First-principles data

BP (R-3m) / GGA-PBE / atomic volume: 11.8 Å3/atom; vs expt.: BP (F-43m): volume = 11.68 Å³/atom (diffraction)
ZB indium arsenide, +1.5% (110) biaxial strain / GFN1-xTB (tight binding) / atomic volume: 28.5 Å3/atom; vs expt.: unstrained InAs (F-43m): volume = 27.79 Å³/atom (diffraction)
Ge2BiGaTe5 (P3m1, No. 156) / rev-vdW-DF2 / atomic volume: 29.2 Å3/atom
Hf3CoNiSi3 (Amm2, No. 38), -1.6% (001) biaxial strain / GGA-PBE / atomic volume: 15.0 Å3/atom
TlGeN2 (P6_3/mmc, No. 194) / GGA-PBEsol / atomic volume: 16.3 Å3/atom
delta-MoN (P63mc), -0.5% biaxial strain in the (0001) plane / GGA-PBE / atomic volume: 10.1 Å3/atom; vs expt.: unstrained MoN (P63mc): volume = 10.01 Å³/atom (diffraction)
Ti3MoSi4 (Pm, No. 6), +2% uniaxial deformation along [010] / PET-MAD-S 1.6 (machine-learned potential) / atomic volume: 14.6 Å3/atom
W2MoSi6 (C222, No. 21), -0.75% uniaxial deformation along [100] / PET-OMAD-S (machine-learned potential) / atomic volume: 13.2 Å3/atom